Cd1 La1 Zn4 (space group P4/mmm, tetragonal) | DFT (PBEsol) | cell volume per atom: 19 Å^3/atom
As1 In4 Sb3 (space group Pmm2, orthorhombic) | DFT-LDA | cell volume per atom: 32 Å^3/atom
TlAu2Sb (space group Pm) | DFT (r2SCAN) | cell volume per atom: 23 Å^3/atom
Ca2 La1 O6 Ta1 (space group R-3, rhombohedral), +1.6% biaxial strain in the (0001) plane | DFT (r2SCAN) | cell volume per atom: 15 Å^3/atom
Mg4 N6 Nb1 Ta1 (space group Cm, monoclinic) | SCAN+rVV10 | cell volume per atom: 13 Å^3/atom
Cu2 Ir2 Pt1 (space group C2/m, monoclinic) | hybrid DFT (HSE06) | cell volume per atom: 14 Å^3/atom
Cu1 La1 Mg1 P2 (space group P3m1, trigonal), -0.8% biaxial strain in the (11-20) plane | DFT-LDA | cell volume per atom: 19 Å^3/atom
A15 Nb3Rh, -1% uniaxial strain along [110] | r²SCAN+SOC | cell volume per atom: 17 Å^3/atom; vs experiment: unstrained Nb3Rh (Pm-3n): volume 16.73 Å³/atom (diffraction)
Al2 As5 Ga2 In1 (space group Cm, monoclinic) | hybrid DFT (HSE06) | cell volume per atom: 24 Å^3/atom
chalcopyrite zinc germanium arsenide (space group I-42d, tetragonal), +2.4% biaxial strain in the (110) plane | r²SCAN+D3(BJ) | cell volume per atom: 23 Å^3/atom; vs experiment: unstrained ZnGeAs2 (I-42d): volume 22.40 Å³/atom (diffraction)
Cd2 Mg2 Se1 Te3 (space group Fmm2, orthorhombic) | DFT (PBEsol) | cell volume per atom: 32 Å^3/atom
Sr2AgAuCu2Si4 (space group C222) | HSE12s | cell volume per atom: 19 Å^3/atom